DFT results

compound, symmetry, system, measured, theory, result
Nb2TaCN2, I4mm, "P substituting for N (next to 2 Nb and 4 Ta), 1 in 10", -, r2SCAN, lattice parameter a 3.171 Å; cell parameter along the c axis 13.56 Å; mean distance between the dopant and its 6 nearest neighbours 2.464 Å; relative change in volume per atom 3.571 %
ordered Hf₀.₅Ti₀.₅O₂, #5, -, "HfTiO4 (orthorhombic alpha-PbO2 type, disordered, Pbcn): formation enthalpy = -2034 kJ/mol (powder, 298 K, oxide-melt solution calorimetry with tabulated oxide enthalpies)", PBE, formation energy per atom -3.3 eV atom⁻¹
Ti₃NbCo₈, #115, -, -, LDA, mean density of states in a window of roughly ±0.4 eV centred on E_F 1.415 states/eV per atom
TiMoS₄, #187, "neutral interstitial S, 24-atom simulation cell", -, r²SCAN+D3(BJ), mean density of states in a window of roughly ±0.4 eV centred on E_F 0.169 states/eV per atom